Compound	Symmetry	System	Theory	Result	expt.
w-BN	P63mc	-	PET-OMAD-S (machine-learned potential)	shear modulus (Hill average) 360.6 GPa; Young's modulus (Hill average) 813.9 GPa; elastic constant C11 881.5 GPa; elastic constant C12 163.5 GPa; elastic constant C13 47.19 GPa; elastic constant C33 1008 GPa	BN (h-BN, P63/mmc): Young's modulus 84 GPa (ceramic, 298 K); BN (zincblende, F-43m): shear modulus 410 GPa (ceramic, resonance ultrasound spectroscopy with micromechanics correction)
NbC (columbium carbide)	P6̄m2, #187	lattice fixed to that of NbN	DFT (PBE)	lowest optical phonon at the zone centre (negative if imaginary) 521.6 cm⁻¹	-
Cd₃SeTe₂	Cm, #8	ε = +1% along [001], all other strain components zero	DFT (PBEsol)	mean distance to the nearest neighbour 2.733 Å; shortest distance from Se to its first shell of neighbours 2.650 Å; longest distance from Se to its first shell of neighbours 2.684 Å	-
AuAgTl6	R-3m	-	DFT (PBE)	volume 28.1 Å³/atom	-
In₂Ag₉Au	P4/mmm, #123	under biaxial strain of -1.2% in the (100) plane	DFT (PBEsol)	mean in-plane stress, positive in tension -1.714 GPa	-
ZrHfCa₂O₆	I4/m, #87	lattice fixed to that of Sr₂HfZrO₆	HSE06@PBE	calculated smallest direct gap 5.811 eV	-
GeSe (germanium(II) selenide)	-	2D sheet	HSE06@PBE	ionization energy 4.40 eV	-
ReWTe₄	P6̄m2, #187	3 GPa	DFT-LDA	density of states within about 0.2 eV of the Fermi level 0.589 states/eV per atom	-